Computed values

[PBEsol] MgSc2Al [Fm-3m, #225]: bulk modulus = 68 GPa
[PBEsol] Ba2SrCa7Mg2 [I4mm, #107] (remark: without LO-TO splitting): ω_max(Γ) = 190 cm^-1
[AM05] Ca2LaNbO6 [C2/m, #12]: hole conductivity effective mass (directional harmonic mean) = 2.113 m₀
[optB88-vdW] Hf2ZrSe4S2 [Cm]: hole conductivity effective mass (directional harmonic mean) = 0.694 m₀
[PET-OMat-S (machine-learned potential)] Cu, uniaxial strain ε = -1% along [110]: volume per atom = 12 Å3/atom [measured: unstrained Cu (Fm-3m): volume 11.81 Å³/atom (diffraction)]
[r2SCAN] Ta3W2Cu [P4/mmm, #123]: D(E) averaged from about 0.4 eV below to about 0.4 eV above EF = 0.819 states/eV per atom
[BEEF-vdW] TiTaC2 [P4mm]: D(E) averaged from about 0.4 eV below to about 0.4 eV above EF = 0.300 states/eV per atom
[AM05+U] BaTiMnAs2O [Pmmm, #47]: D(E) averaged from about 0.2 eV below to about 0.2 eV above EF = 0.247 states/eV per atom, spin polarization near EF = 12.94 %, maximum local spin moment = 4.266 Bohr magnetons
[r2SCAN] Ba2Au2Sn [C2/m, #12]: a = 8.137 angstrom, c lattice constant = 4.857 angstrom, density = 8.574 g/cm³, avg. NN distance rNN = 3.111 angstrom, average distance between Ba and its 15 nearest neighbours = 3.746 angstrom
[MGGAC] MgZn7O8 [P3m1, #156]: calculated Eg = 1.6 eV
[r2SCAN] B5P2AsBiSb [P1, #1]: ΔHf = 0.1 eV atom⁻¹
[PET-OMat-S (machine-learned potential)] Sr2MnPbTe4 [P2/m, #10]: shear modulus (VRH average) = 18.05 GPa, E_VRH = 46.58 GPa, polycrystalline Poisson's ratio ν (Hill average) = 0.290, isotropic aggregate VP = 3.255 km/s, transverse sound velocity vt of the polycrystalline aggregate = 1.769 km/s, θD from elastic constants = 181.2 K